First-principles data

| crystal | space group | case | theory | average volume per atom [Å^3/atom] | experimental value |
|---|---|---|---|---|---|
| Cd₃ZnO₄ | P-43m, no. 215 | - | MACE-MPA-0+D3(BJ) (machine-learned potential) | 15.3 | - |
| InAl₅N₄As₂ | R3, no. 146 | (0001) in-plane biaxial strain of +2.4% | vdW-DF3-opt2 | 16.5 | - |
| TiTaNi₂Al₄ | Pmm2, no. 25 | uniaxially strained by -2% along [001] | HSE06 | 14.2 | - |
| Ga₄Se₃S₅ | P1, no. 1 | (001) in-plane biaxial strain of +2.4% | LDA | 21.8 | - |
| ZnTiO₃ | P-1, no. 2 | - | GGA-PBEsol | 14.1 | - |
| BaMg₄Ge₂Si | P4/mmm, no. 123 | - | LDA | 22.3 | - |
| KAg2PO4 | I-42m | - | HSE06 | 14.8 | - |
| Sr2Mg3Ga | R-3m | - | r²SCAN | 28.6 | - |
| ScPt2Ga | I4/mmm | - | HSE12s | 15.7 | - |
| B₄P₃N | Imm2, no. 44 | (010) in-plane biaxial strain of +2% | GFN1-xTB (tight binding) | 14.6 | - |
| Ti₆Nb₂VZn₃ | Cmmm, no. 65 | (001) in-plane biaxial strain of -1.2% | HISS | 16.1 | - |
| Ga₄AlAs₅ | I-4m2, no. 119 | - | GGA-PBEsol | 22.7 | - |
| Ga₃Ge | Fm-3m, no. 225 | - | GGA-PBEsol | 18.2 | - |
| TlInPBi | Cc | - | LDA | 31.1 | - |
| Ta₅MoPt₂ | P-4m2, no. 115 | - | EAM (force field) | 17.7 | - |
| CuInSnTe₃Se | P1, no. 1 | - | r²SCAN | 31.7 | - |
| YScIn₂N₄ | P4mm, no. 99 | (001) in-plane biaxial strain of +2% | vdW-DF3-opt1 | 13.1 | - |
| Co₂WSi₆ | C222, no. 21 | - | GGA-PBEsol | 12.4 | - |
| BaMgF₂ | R-3m, no. 166 | - | LDA | 22.3 | - |
| Y₂ZrScSn₄ | Cm, no. 8 | - | MS-B86bl | 25.4 | - |
| SiGe | P4322 | +2.4% uniaxial strain along [001] | GFN1-xTB (tight binding) | 23.3 | - |
| MgRhSb | F-43m | - | HSE06 | 19.7 | - |
| Ba3In2O6 | I4/mmm | -1% uniaxial strain along [110] | MACE-MPA-0 (machine-learned potential) | 18.0 | unstrained Ba3In2O6 (I4/mmm): volume 17.33 Å³/atom (diffraction) |
| InGa₃BAs₅ | R3m, no. 160 | - | PET-OMat-S (machine-learned potential) | 22.9 | - |